First-principles data

With r2SCAN, we obtain for ZrAuCuIn [F-43m] a λ of 0.546 and an electron mean free path λ (300 K) of 5.003 nm.
With r2SCAN, we obtain for Ca2InGaP2 [P4mm] (at 3 GPa) a volume of 23.1 A^3/atom.
With HSE12s, we obtain for P1 Rh1 Se1 [P2_13] (at 10 GPa) (remark: without LO-TO splitting) a highest-frequency Γ mode without LO–TO splitting of 446 cm-1.
With HSE06, we obtain for Ag1 Au2 Cu2 [C2/m] a volume of 15.5 A^3/atom.
Calculations on niobium disilicide [P2_1/m] with LAK yield a density of states within about 0.4 eV of the Fermi energy of 0.350 states/eV per atom.
With PBEsol, we obtain for Ti4AuAsC2 [P-6m2] a frequency of the lowest Γ-point optical mode (negative values denote imaginary frequencies) of 65.66 cm-1, a basal-plane resistivity due to electron-phonon scattering at room temperature of 60.32 μΩ cm, a c-axis electron-phonon resistivity at room temperature of 68.97 μΩ cm, a λ of 0.855 and an electron mean free path λ (300 K) of 2.891 nm.
Calculations on Ag1 Cu2 [P6_3/mmc] with r2SCAN yield a ρλ figure of merit for c-axis transport of 8.575 10⁻¹⁶ Ω m².
Calculations on Ga1 Pd2 Sc1 [P4/mmm] with PBEsol yield a volume of 15.8 A^3/atom. In experiments on Ga1 Pd2 Sc1 (Fm-3m), the volume is 15.97 Å³/atom (diffraction).
Calculations on VGeP [P4/nmm] with HSE06 (remark: without LO-TO splitting) yield a highest-frequency Γ mode without LO–TO splitting of 435 cm-1.
Calculations on RuRh3Pt4 [P4/mmm] with PBEsol yield a density of states within about 0.2 eV of the Fermi energy of 1.262 states/eV per atom.
Calculations on Cd1 Hg1 Se2 Te4 Zn4 [P2] with r2SCAN yield a ΔEf of -0.42 eV per atom.
Calculations on lithium iodide [P-3m1] (-1% uniaxial strain along [1-100]) with HSE06+D3 yield a length of lattice vector a of 4.581 angstrom, a c-axis length of 7.077 angstrom, a volumetric mass density of 3.428 g/cm3, a mean nearest-neighbour (NN) spacing of 2.729 angstrom, a minimum first-shell distance around I of 2.729 angstrom and a first-shell I bond distance (max.) of 2.814 angstrom. As measured, unstrained LiI (Fm-3m) has a density of 4.08 g/cm³ (theoretical density).
Calculations on K1 Na2 S1 Sb1 Se3 [Cm] with PET-MAD-S 1.6 (machine-learned potential) yield a ΔEf of -0.97 eV per atom.
Calculations on ordered Ga0.2Al0.8N [Imm2] with AM05 (remark: doubtful) yield an electron effective mass of 0.37 m0.
Calculations on CuAl2-type iron digermanide with PBEsol+SOC yield a net magnetization of 0.40 μB/atom.
Calculations on Ca1 Ga3 Li1 Ru1 [R3m] (-1.5% biaxial strain in the (0001) plane) with PET-OMAD-S (machine-learned potential) yield a strain energy of 3.353 meV/atom and an average in-plane stress (σxx + σyy)/2 (tensile > 0) of -2.118 GPa.
Calculations on BAs [R-3m] with MACE-MPA-0 (machine-learned potential) yield a volume of 13.7 A^3/atom. When BAs (F-43m) is measured, the volume is 13.63 Å³/atom (diffraction).
With PBEsol, we obtain for ordered Sn0.125Si0.875C [R3m] a volume of 11.0 A^3/atom.
With PBEsol, we obtain for Mg3Zn2S2SeTe2 [Cm] a volume of 25.3 A^3/atom.
With PBEsol, we obtain for Cs2 F6 Na1 Rh1 [Fm-3m] (+1.5% biaxial strain in the (001) plane) a calculated band gap Eg of 1.86 eV.
Calculations on Au1 Ba1 La1 Te3 [P2_1/m] with PBEsol yield a volumetric mass density of 6.971 g/cm3, a mean nearest-neighbour (NN) spacing of 3.020 angstrom, a length of lattice vector a of 9.312 angstrom, a length of lattice vector b of 4.513 angstrom, a c-axis length of 9.993 angstrom and a conventional unit-cell parameter β of 103.8 degrees.
With PBEsol, we obtain for As2 Be1 Rb4 [R-3m] (on the lattice of Cs4BeAs2) (remark: without LO-TO splitting) a highest-frequency Γ mode without LO–TO splitting of 734 cm-1.
Calculations on Ca1 O6 Sc2 Zr1 [R3] (at 2.5 GPa) with r2SCAN+D3(BJ) (remark: without LO-TO splitting) yield a highest-frequency Γ mode without LO–TO splitting of 681 cm-1.
Calculations on SrSnSeO6 [P312] with vdW-DF2 yield a single-crystal elastic constant C13 of 44.92 GPa, a single-crystal elastic constant C33 of 101.4 GPa, a single-crystal elastic constant C44 of 39.19 GPa, a VRH Poisson's ratio of 0.285, a speed of sound (longitudinal, polycrystalline) of 5.540 km s⁻¹ and a vt (polycrystal) of 3.036 km s⁻¹.